Calculations on Zr4Co2In5 (P2/m) with DFT (r2SCAN) yield an atomic volume of 20.3 Å^3/atom.

With hybrid DFT (HSE06), we obtain for FeB2O4 (C2/c) a maximum atomic magnetic moment μ_max of 3.49 Bohr magnetons, a saturation magnetic polarisation Js of 0.00 T and a ferromagnetic stabilization energy relative to the lowest competing magnetic order of -4 meV per magnetic atom.

Calculations on AgCuHgGeS₄ (#82) with DFT (r2SCAN) yield an atomic volume of 21.4 Å^3/atom.

With G0W0 from r2SCAN, we obtain for TlBiO₃ (#161) a calculated Eg^G₀W₀ of 2.50 eV.

Calculations on Pd3P (Pnma) with DFT (r2SCAN) yield an atomic volume of 14.7 Å^3/atom. Experimentally, it has a volume of 14.35 Å³/atom (diffraction).

With r2SCAN+rVV10, we obtain for TiSn₃Ge₈Te₁₂ (#8) a heat of formation of -0.12 eV atom⁻¹.

Calculations on NdCoSi₂ (#63) with DFT (r2SCAN) (remark: 4f moments left out) yield a net magnetization of 0.00 μB/atom.

Calculations on Ta4GeB (P4/mcc) with r2SCAN+rVV10 yield an elastic shear modulus of 151 GPa and a Young's modulus (Y) of 374 GPa.

Calculations on CaMg3Cd8Te12 (P1) with HSEsol yield an atomic volume of 34.5 Å^3/atom.

With DFT (r2SCAN), we obtain for MgHf₂Ni₉ (#123) an elongation ratio of the Wulff shape of 1, a flatness of the Wulff construction of 1.12, a surface energy weighted by Wulff facet area fractions of 2.22 J/m^2, a formation energy of a 5 nm nanoparticle of -0.121 eV atom⁻¹ and a Wulff shape sphericity Ψ of 0.94.

With DFT (r2SCAN), we obtain for a (100)-oriented cubic Laves phase HoRh₂ surface a surface energy γ of 1.92 J/m^2.

Calculations on a Hᵢ center in Sn₃GeO₈ (#71) with r2SCAN, against HSE06's band edges yield a formation energy of interstitial H⁺ with the Fermi level at the valence band maximum (H₂ gas reference) of -1.85 eV.

Calculations on a (410)-oriented CaPd₄P₃ surface (#62) with DFT (r2SCAN) yield a work function φ of 4.62 eV.

Calculations on Y2Ir3Si5 (Ibam) with DFT (LDA) yield a heat of formation of -1.05 eV atom⁻¹.

With DFT (r2SCAN), we obtain for a (210)-oriented ZrCuSi surface (#62) a work function φ of 4.23 eV.

With DFT (r2SCAN), we obtain for YCo₂In (#51) an atomic volume of 18.1 Å^3/atom.

With r2SCAN+rVV10, we obtain for Cu₂In₂TeS₃ (#5) an atomic volume of 22.9 Å^3/atom.

With DFT (r2SCAN), we obtain for Ag₂₄NiSb₇O₃₂ (#5) a bulk modulus K of 102 GPa.

Calculations on LiGa₃As₂Te₂ (#115) with DFT (r2SCAN) yield a r2SCAN electronic dielectric constant of 8.75.

Calculations on Ta2W5 (R-3m) with DFT (r2SCAN) yield a net magnetization of 0.00 μB/atom.

Calculations on TiOF (#14) with DFT (PBEsol) yield a net magnetization of 0.00 μB/atom.

With DFT (r2SCAN), we obtain for LaCu₃Ga₄O₁₂ (#204) a heat of formation of -1.75 eV atom⁻¹.

Calculations on Sn₂WO₅ (#14) with r2SCAN+rVV10 yield an energy of the self-trapped electron level below the conduction band edge of 1.02 eV and an electron self-trapping energy of 0.32 eV.

With G0W0 from r2SCAN, before the exciton, we obtain for hexagonal InGaO₃ (#194) a calculated G0W0 band gap without excitonic effects of 3.72 eV.